Calculated properties

1. hexagonal Ca(OH)Cl (calcium hydroxide chloride) in P63mc, (10-13) surface: r2SCAN+rVV10 surface energy 0.64 J/m²
2. tetragonal titanium rhodium antimonide Ti5RhSb2(0 0 1) surface in I4/mcm: DFT-r2SCAN surface energy 1.45 J/m²
3. monoclinic ZnNa2GeO4 in Pc: DFT-r2SCAN density 3.89 g/cm³, energy above competing phases -20 meV/atom, cohesive energy 4.25 eV/atom
4. α-tin(II) tungstate(0 1 0) surface: DFT-r2SCAN surface energy 0.34 J/m²
5. stannite-type SnCdCu2Te4: HSE06+D3 net magnetic moment 0.00 μB per atom
6. Tc2Ge in I4/mmm: DFT-r2SCAN bulk modulus 267 GPa
7. triclinic KMo2P4O14 in P-1: derived from the RPA on the spins' coupling (on r2SCAN+U's orbitals) (remark: too small to rank the orders) lead of the best antiparallel order over parallel spins by the RPA 1.8 meV per magnetic atom
8. monoclinic barium calcium iodide Ba2CaI6 in P21/c: r2SCAN+rVV10 net magnetic moment 0.00 μB per atom
9. Cu3Mo2O9 in P-1, (010) surface: DFT-r2SCAN surface energy 0.47 J/m²
10. α-strontium monoaluminate: the RPA on the volume (on r2SCAN's orbitals) volume by the RPA 13.77 Å³ per atom [experimental value: volume 13.71 Å³/atom (diffraction)]
11. gallium(III) antimonide-I(3 1 1) surface: r2SCAN+rVV10 surface energy 0.76 J/m²
12. Nb2TeSe2 in P21/m: DFT-r2SCAN density 7.01 g/cm³, energy above competing phases 11 meV/atom, cohesive energy 4.91 eV/atom, states at Fermi level 0.48 per eV per atom
13. cubic Mn-Co compound MnCo7 in Im-3m: DFT-r2SCAN formation energy -0.07 eV per atom
14. orthorhombic Ca-Co-Ga compound CaCo2Ga3 in Cmcm: DFT-r2SCAN volume 16.4 Å³ per atom
15. tetragonal titanium tantalum silicide Ti2TaSi2(2 1 1) surface in P4/mbm: DFT-r2SCAN surface energy 2.33 J/m²
16. MgCoGe in P4/nmm: DFT-r2SCAN calculated band gap 0.00 eV